First-principles data

r2SCAN run on ZnCdSSe in Pmc21 finished: density = 5.006 g/cm^3, nearest-neighbor distance averaged over all atoms = 2.418 angstrom, lattice parameter along the a axis = 4.072 angstrom, b lattice parameter = 7.093 angstrom, cell parameter along the c axis = 6.634 angstrom, mean bond length between the Zn site and its 4 nearest neighbours = 2.403 angstrom
r2SCAN+rVV10 run on Ti5Pd in Cmmm finished: cell volume per atom = 16.3 Å^3/atom
r2SCAN+rVV10 run on monoclinic Y2AlInO6 in Cm, (100) biaxial strain, ε = -3% finished: cell volume per atom = 12.3 Å^3/atom
rev-vdW-DF2 run on tetragonal Nb4W in I4/m, (001) biaxial strain, ε = +1.5% finished: DOS near EF (about ±0.2 eV) = 1.152 states/eV per atom, E(ε) − E(0) = 5.474 meV per atom, direction-averaged in-plane stress σip (positive for tension) = 3.201 GPa
PBEsol run on monoclinic V5Pt in C2/m finished: DOS near EF (about ±0.2 eV) = 0.760 states/eV per atom, polycrystalline shear modulus in the Voigt-Reuss-Hill approximation = 84.39 GPa, VRH Young's modulus = 225.1 GPa, ν (Hill average) = 0.334, longitudinal sound velocity vl (polycrystalline) = 5.982 km s⁻¹, S-wave velocity of the polycrystalline material = 2.989 km s⁻¹
GFN1-xTB (tight binding) run on tetragonal Si5CGe4 in I-4m2 finished: elastic tensor component C33 = 138.7 GPa, elastic tensor component C44 = 53.45 GPa, ν (Hill average) = 0.291, hardness (Vickers, empirical estimate) = 6.959 GPa, longitudinal sound velocity vl (polycrystalline) = 6.538 km s⁻¹, S-wave velocity of the polycrystalline material = 3.551 km s⁻¹
MACE-MPA-0 (machine-learned potential) run on cubic AuCu in Pm-3m finished: cell volume per atom = 15.1 Å^3/atom; vs expt.: AuCu (P4/mmm): volume 14.39 Å³/atom (diffraction)
rVV10 run on monoclinic TiSnPt2Se8 in P2/m finished: computed band-gap energy = 0.00 eV
r2SCAN run on hexagonal Ti3ZrC4 in P-6m2, in the Hf3ZrC4 lattice finished: DOS near EF (about ±0.2 eV) = 0.218 states/eV per atom
HSE12s run on hexagonal YAlCO in P63mc finished: computed smallest valence-to-conduction band gap at the same k-point = 3.131 eV
PBEsol run on rhombohedral BaY2Si6 in R-3m finished: density = 4.399 g/cm^3, nearest-neighbor distance averaged over all atoms = 2.614 angstrom, lattice parameter along the a axis = 7.122 angstrom, cell parameter along the c axis = 12.47 angstrom, mean bond length between the Ba site and its 12 nearest neighbours = 3.166 angstrom
BLYP run on tetragonal Ni6Ga4AlTl in I4/mmm finished: computed band-gap energy = 0.00 eV
HSE06 run on TiNb5Sb2 in P-4m2 (remark: without LO-TO splitting) finished: highest Γ-point phonon frequency = 283 cm⁻¹
PBEsol run on tetragonal BaMgO2 in P4/nmm (remark: doubtful: the cell is unstable against strain in DFT) finished: elastic tensor component C11 = 106.6 GPa, elastic tensor component C12 = 169.5 GPa, elastic tensor component C13 = 41.33 GPa, elastic tensor component C33 = 175.2 GPa, elastic tensor component C44 = 40.46 GPa
r2SCAN run on Ti3TaAl2N2 in P3m1 finished: intrinsic resistivity at 300 K = 25.5 uOhm cm
PBEsol run on YRuO3 in Pnma, +2.4% biaxial strain in the (010) plane finished: total magnetic moment per atom = 0.17 μB/atom
r2SCAN+D4 run on B3 calcia finished: cell volume per atom = 17.6 Å^3/atom; vs expt.: CaO (Fm-3m): volume 13.94 Å³/atom (298 K, diffraction)
rVV10 run on monoclinic Hf2Se3Te in Cm, under 2 GPa finished: cell volume per atom = 25.9 Å^3/atom
r2SCAN run on rhombohedral SnHg3ZnTe5 in R3m finished: cell volume per atom = 35.9 Å^3/atom
MACE-MPA-0 (machine-learned potential) run on rhombohedral Mo3C2 in R-3c finished: cell volume per atom = 11.6 Å^3/atom
r2SCAN run on MoTaNb2C2 in P3m1 finished: density = 9.902 g/cm^3, nearest-neighbor distance averaged over all atoms = 2.167 angstrom, lattice parameter along the a axis = 3.114 angstrom, cell parameter along the c axis = 9.722 angstrom, mean bond length between the Mo site and its 3 nearest neighbours = 2.130 angstrom
WC run on tetragonal YAu4 in I4/mmm finished: DOS near EF (about ±0.2 eV) = 0.402 states/eV per atom
r2SCAN run on orthorhombic La2Co4Sb3As in Amm2 finished: lattice parameter along the a axis = 6.100 angstrom, b lattice parameter = 6.094 angstrom, cell parameter along the c axis = 10.58 angstrom, density = 8.054 g/cm^3, nearest-neighbor distance averaged over all atoms = 2.574 angstrom
BEEF-vdW run on tetragonal MoCu3 in P4/mmm, in the TaCu3 lattice finished: DOS near EF (about ±0.2 eV) = 0.652 states/eV per atom, mean carrier speed at the Fermi energy = 4.322 10⁵ m/s
r2SCAN run on orthorhombic YAgSSe in Cmm2 finished: static dielectric constant ε0 = 17.3
PBEsol run on rhombohedral PbGe4S2Se3 in R3m finished: lattice parameter along the a axis = 3.927 angstrom, cell parameter along the c axis = 49.39 angstrom, density = 6.033 g/cm^3, nearest-neighbor distance averaged over all atoms = 2.696 angstrom
r2SCAN run on trigonal Mg2CdO3 in P-3m1 (remark: without LO-TO splitting) finished: highest Γ-point phonon frequency = 603 cm⁻¹
MS2 run on tetragonal GaAl2P2Sb in I-4m2, (001) biaxial strain, ε = +2% finished: cell volume per atom = 23.5 Å^3/atom
rVV10 run on rhombohedral As2SSe2 in R-3m, (0001) biaxial strain, ε = -3% finished: cell volume per atom = 22.5 Å^3/atom
HSE06 run on monoclinic AlGa3SbAs3 in Pm finished: formation energy from the elements = -0.42 eV per atom
HSE06 run on rhombohedral Ni5Pd in R32 (remark: without LO-TO splitting) finished: highest Γ-point phonon frequency = 256 cm⁻¹
SCAN run on tetragonal TaGaAl2 in I4/mmm finished: DOS near EF (about ±0.2 eV) = 0.120 states/eV per atom